DFT results

Task: estimate the PBE result for NbN (Fm-3m) (on the lattice of ZrN).
Answer: density of electronic states g(E) within roughly 0.2 eV on either side of the Fermi level 0.600 states/eV per atom, average electron speed at the Fermi level 7.140 10⁵ m/s, Hill-averaged shear modulus GH 82.87 GPa, isotropic Young's modulus in the Voigt–Reuss–Hill (VRH) scheme 214.7 GPa, C11 337.7 GPa and C12 93.77 GPa
Experiment gives unstrained NbN (Fm-3m) a shear modulus of 165 GPa (Voigt average of elastic constants measured by neutron scattering), a C11 of 608 GPa (295 K, neutron scattering) and a C12 of 134 GPa (295 K, neutron scattering). Experiment gives unstrained NbN (cubic, Fm-3m) a Young's modulus of 360 GPa (298 K).

Task: estimate the MS2 result for Pt2Si4TiZr (#6) ((010)-plane biaxial strain: +1.5%).
Answer: density of electronic states g(E) within roughly 0.2 eV on either side of the Fermi level 0.337 states/eV per atom